First-principles data

Co3Al2 in R-3m was studied in hybrid DFT (HSE06), where its DOS within ~0.2 eV of EF equals 0.206 states/eV per atom, its near-EF spin polarization equals 37.67 % and its largest local magnetic moment (spin contribution) equals 1.837 Bohr magnetons.
Within DFT (PBEsol), GaNiCu3Zr in #160 is found to have an E_f of -0.28 eV atom⁻¹.
As measured, unstrained TaC (Fm-3m) has a plasma energy of 7.9 eV (fit to optical phase data). rock-salt TaC (+2.25% shear deformation between [001] and [110]) was studied in SCAN, where its DOS within ~0.2 eV of EF equals 0.299 states/eV per atom, its average vF equals 9.917 10⁵ m/s, its polarization-averaged intraband plasma energy equals 8.520 eV, its mean ρ0 × λ over crystal directions equals 6.904 10⁻¹⁶ Ω m², its strain energy per atom equals 3.459 meV/atom and its shear stress equals 4.489 GPa.
GeSi3 in #156 (biaxial ε∥ = -2.4%, (0001) plane) was studied in GFN1-xTB (tight binding), where its cell volume per atom equals 21.8 Å^3/atom.
MoSi2-type AlAu2 (+1% (001) biaxial strain, out-of-plane dimension fixed) was studied in DFT (LDA), where its lowest Γ-point phonon frequency excluding acoustic modes (imaginary reported as negative) equals 101.9 cm^-1.
Al3Rh2Ti in #123 was studied in hybrid DFT (HSE06), where its computed band gap equals 0.00 eV.
InNi2Mg in #123 was studied in WC, where its DOS within ~0.2 eV of EF equals 0.595 states/eV per atom and its average vF equals 4.935 10⁵ m/s.
Lu2SSeH2 in #164 was studied in WC, where its effective mass of electrons equals 0.27 m0.
HgPb4STe4 in #166 was studied in DFT (PBEsol) (remark: without LO-TO splitting), where its highest phonon wavenumber at q = 0 (without LO–TO splitting) equals 181 cm^-1.
Within r2SCAN+SOC, BaGa2Se2Te2 in Cccm is found to have an E_f of -1.10 eV atom⁻¹.
HfTi3 in Cmcm was studied in DFT (PBEsol), where its electron-phonon mass enhancement parameter λ equals 0.604 and its electronic mean free path at T = 300 K equals 2.572 nm.
Sc2SbTe in P4/mmm was studied in DFT (PBEsol), where its DOS within ~0.2 eV of EF equals 0.482 states/eV per atom, its average vF equals 5.482 10⁵ m/s, its Voigt–Reuss–Hill shear modulus equals 39.86 GPa, its VRH-averaged elastic modulus E equals 101.0 GPa, its C11 equals 120.7 GPa and its C12 equals 75.52 GPa.